Calculated properties

Formula; Symmetry; experimental value; Method; Mean atomic volume [Å³/atom]
potassium copper hydride KCuH₃; I4/mmm, no. 139; -; r²SCAN; 11.8
NaIn2GaF6; Fm-3m; -; r²SCAN+rVV10; 14.5
K2MgF4; I4/mmm; -; r²SCAN; 14.8
WNbNO₇; Imm2, no. 44; -; r²SCAN+D4; 12.2
Pd₂SbTe; P6̄m2, no. 187; -; r²SCAN+rVV10; 21.0
NiRhIr intermetallic; Imm2, no. 44; -; r²SCAN; 12.9
clinopyroxene MgGeO₃; -; volume = 10.88 Å³/atom (293 K, diffraction); r²SCAN; 10.9
cesium magnesium indium fluoride CsMg₂InF₆; Fm3̄m, no. 225; -; r²SCAN+rVV10; 13.9
MoPoTe; Pnma, no. 62; -; r²SCAN; 28.2
Pd₉SrSbP₄; P6₃mc, no. 186; -; r²SCAN; 17.8
Hf₂Mo₃Zn intermetallic; R3̄m, no. 166; -; r²SCAN; 17.4
Y3CI4; P21/m; -; r²SCAN+rVV10; 30.6
HfNI; R3̄m, no. 166; -; HSE06+D3; 19.7
cotunnite-type SnCl₂; -; volume = 26.49 Å³/atom (diffraction); r²SCAN+rVV10; 26.2
alpha-WNbLiO₆; -; volume = 11.29 Å³/atom (diffraction); r²SCAN+D4; 11.2
chalcopyrite ZnGeAs2; I-42d; volume = 22.40 Å³/atom (diffraction); r²SCAN; 22.6
KB2F7; C2; -; r²SCAN+rVV10; 14.5
PI3; P63cm; -; rev-vdW-DF2; 38.3
LaYCF; P-3m1; -; r²SCAN; 19.5
HgCd3S4; C2/m; -; r²SCAN+rVV10; 23.6
NaLi₂N₉; R3̄c, no. 167; -; r²SCAN; 12.0
Zn2Pt3O8; P4332; -; r²SCAN; 11.7
Zr2Se3; Immm; -; r²SCAN+D4; 22.9
zavaritskite (BiOF); P4/nmm; volume = 14.66 Å³/atom (diffraction); vdW-DF-cx; 14.4